Calculated properties

According to PBE0, Al$_{2}$PAs (space group R3m) has a calculated minimum direct energy gap of 3.702 eV. According to LDA, NaSH (space group P2$_{1}$/m) (remark: doubtful: it relaxed to a cell whose proportions differ from the given one's by over 8%) has a calculated band-gap energy of 3.21 eV. At the GFN1-xTB (tight binding) level, In$_{4}$PAs$_{3}$ (space group R3m) shows a G$_{VRH}$ of 15.86 GPa, an E$_{VRH}$ of 43.47 GPa, an elastic tensor component C$_{11}$ of 81.29 GPa, an elastic tensor component C$_{12}$ of 45.46 GPa, an elastic tensor component C$_{13}$ of 40.87 GPa and an elastic tensor component C$_{33}$ of 86.86 GPa. At the MACE-MPA-0 (machine-learned potential) level, Ba2CaTa3O9 (space group P4/mmm) shows an average volume per atom of 13.7 Å^3/atom. According to PET-MAD-S 1.6 (machine-learned potential), double perovskite Cs$_{2}$NaScCl$_{6}$ has a longitudinal sound velocity v$_{l}$ (polycrystalline) of 3.687 km/s, an aggregate shear-wave velocity V$_{S}$ of 2.193 km/s and a Debye temperature from elastic constants of 235.6 K. According to PBE, wurtzite InSb (space group P6$_{3}$mc) (remark: without LO-TO splitting) has an ω$_{max}$(Γ) of 166 cm-1. As measured, InSb (zincblende, F-43m) has a highest zone-centre phonon of 179.6 cm⁻¹ (300 K, polarized micro-Raman). According to rVV10, LaVS$_{4}$ (space group P2/m) (lattice fixed to that of LaVSe$_{4}$) has a magnetic moment per atom of 0.33 μ_B/atom. According to PBEsol, CaSO$_{4}$ (space group F-43m) has a unit cell dimension a of 8.458 Å, a crystal density of 1.494 g/cm³, an average distance from each atom to its closest neighbor of 1.595 Å, a smallest first-neighbour distance of sulfur of 1.477 Å and a maximum distance from S to its first-shell neighbors of 1.477 Å. In experiments on CaSO4 (Cmcm), the density is 2.96 g/cm³ (anhydrous). At the PET-OMAD-S (machine-learned potential) level, LaB$_{2}$C$_{2}$ (space group P4/mbm) ([110] axis strained uniaxially by +1.5%) shows an average volume per atom of 11.5 Å^3/atom. As measured, unstrained LaB2C2 (P4/mbm) has a volume of 11.55 Å³/atom (diffraction). According to MACE-MPA-0 (machine-learned potential), nordenskiöldine (CaB$_{2}$SnO$_{6}$) has an E$_{form}$ of -2.58 eV atom⁻¹. At the PBE level, Zn$_{2}$SbI (space group P-6m2) shows a calculated band-gap energy of 0.00 eV. According to MACE-MPA-0+D3(BJ) (machine-learned potential), Ga$_{2}$AlAs$_{3}$ (space group P3m1) has an average volume per atom of 22.8 Å^3/atom.